Calculated properties

According to r²SCAN+rVV10, Cr₂₂O₇₂ReV in Pm, no. 6 has a density of 3.19 g/cm³, an energy above competing phases of 59 meV/atom and a cohesive energy of 4.80 eV/atom. According to r²SCAN+rVV10, AlGeLiSe₄ in I4̄, no. 82 has a density of 4.03 g/cm³, an energy above competing phases of 12 meV/atom and a cohesive energy of 3.72 eV/atom. At the PBEsol level, B₄BiHf₃Hg in P3m1, no. 156 shows a volume of 14 Å³ per atom. At the r²SCAN level, GeHfNdO₈Ta in C2, no. 5 shows a volume of 12 Å³ per atom. At the r²SCAN+rVV10 level, Mg₂MnN₂ in I4/mmm, no. 139 shows an energy of formation of -0.7 eV per atom. At the r²SCAN level, AsFeSe in P2₁/c, no. 14 shows a net moment of 0.0 μB per atom. According to r²SCAN, Cd3BeO4 in Pmn21 has a bulk modulus of 129 GPa. At the r²SCAN+rVV10 level, the (100) face of CO₃Ra in Pmmn, no. 59 shows an ionization potential of 4.5 eV. At the r²SCAN level, Ge₁₆Sc₁₃ in Cmmm, no. 65 shows a calculated band gap of 0.0 eV. At the r²SCAN level, TiNiSi-type LaPtSn shows a volume of 24 Å³ per atom. In experiments on it, the volume is 23.63 Å³/atom (diffraction). According to an optimally tuned hybrid (PBE-based), Ga₃MgP₅Sn in P1, no. 1 has a tuned share of exact exchange at short range of 23.6 % and a spread of the Wannier function that it's tuned on of 3.04 Å². At the r²SCAN+rVV10 level, Na3Ga3SiSe8 in P422 shows a net moment of 0.0 μB per atom. According to HSE06, TlCa6La5Ga18O6S36 in P1 has a net moment of 0.0 μB per atom. At the r²SCAN level, the (213̄0) face of Al₆O₁₂Pt₅ in P6̄2m, no. 189 shows a surface energy of 1.6 J/m². At the HSE06+D3 level, Mo₅S₁₀Se₂₀W₄ in C2, no. 5 shows an energy of formation of -0.5 eV per atom. According to r²SCAN+U+rVV10, Cu₂O₇V₂ in C2, no. 5 has a volume of 13 Å³ per atom. In the lab, Cu2O7V2 (Fdd2) shows a volume of 12.71 Å³/atom (diffraction).